Simulation summary

rVV10 gives VN2F4 (No. 2) (remark: doubtful) an effective mass of electrons of 9.01 mₑ.
r²SCAN+SOC gives LaIrZn (P-6m2) (+1.6% uniaxial strain along [1-100]) a density of states within about 0.2 eV of the Fermi energy of 0.476 states/eV per atom, an average band velocity magnitude at E_F of 3.924 10⁵ m/s, a strain-induced change in total energy of -0.108 meV atom⁻¹ and a longitudinal stress in uniaxial tension (+) or compression (−) of -0.196 GPa.
PBEsol gives TiTaGeSi3 (No. 5) a wavenumber of the lowest-lying optical phonon at the Brillouin zone centre (negative if imaginary) of 134.9 cm⁻¹, an e-ph coupling constant of 0.206 and an electronic mean free path ℓ at 300 K of 18.57 nm.
r²SCAN+D3(BJ) gives Al2Se5 (No. 12) an a-axis length of 12.76 Å, a unit-cell edge length b of 3.774 Å, a c-axis lattice parameter of 9.012 Å, a ρ of 4.274 g/cm³, an average nearest-neighbor distance of 2.411 Å and a conventional-cell β of 126.5 °.
PET-OMat-S (machine-learned potential) gives BeCd3Te4 (Amm2) an average κ_L at 300 K of 2.739 W/(m K) and an isotropic average of the lattice thermal conductivity tensor at 300 K in the absence of isotopic disorder of 2.782 W/(m K).
r²SCAN gives Ag2V3 (No. 69) a calculated band gap of 0.00 eV.
PBEsol gives SrSnHgO2Cl2 (Cm) a K_0 of 39 GPa.
rVV10 gives CdPbSe2 (P4/mmm) a volume per atom of 27.5 A^3/atom.
LDA predicts that WSrMg2O6 (No. 12) has a wavenumber of the lowest-lying optical phonon at the Brillouin zone centre (negative if imaginary) of -56.23 cm⁻¹.
PBEsol predicts that InPt2MgBa (No. 119) (lattice parameters set to BaMgPt2Al values) has a ρ_ab (phonon-limited, 300 K) of 15.65 micro-ohm cm, a phonon-limited resistivity along the c axis at 300 K of 17.15 micro-ohm cm, an e-ph coupling constant of 0.340 and an electronic mean free path ℓ at 300 K of 9.330 nm.
HSE06 gives MnFeZn4 (P4/mmm) (-0.8% uniaxial strain along [100]) a total magnetic moment per atom of 1.17 μB/atom.
HSE06 predicts that InV2 (No. 139) has a second-order elastic constant C13 of 91.81 GPa, a second-order elastic constant C33 of 220.0 GPa, a second-order elastic constant C44 of 116.5 GPa, a Poisson's ratio (Voigt–Reuss–Hill average) of 0.236, a polycrystalline longitudinal sound velocity of 6.034 km/s and a speed of sound (shear waves, polycrystal) of 3.547 km/s.
PBEsol predicts that TbAgTe2 (P-421m) has a maximum site-projected spin moment of 5.798 Bohr magnetons.
PET-MAD-S 1.6 (machine-learned potential) predicts that A15 IrV3 has a volume per atom of 13.4 A^3/atom. When it is measured, the volume is 13.70 Å³/atom (diffraction).
r²SCAN gives Zn2ScY (No. 225) a density of states within about 0.2 eV of the Fermi energy of 0.854 states/eV per atom, an average band velocity magnitude at E_F of 3.570 10⁵ m/s, a free-carrier plasma energy averaged over all directions of 4.187 eV and an orientationally averaged ρλ figure of merit of 12.18 10⁻¹⁶ Ω m².
PBEsol predicts that Na3TeF (Pm-3m) (-1.6% biaxial strain in the (001) plane) (remark: without LO-TO splitting) has a highest Γ-point phonon frequency of 279 cm⁻¹.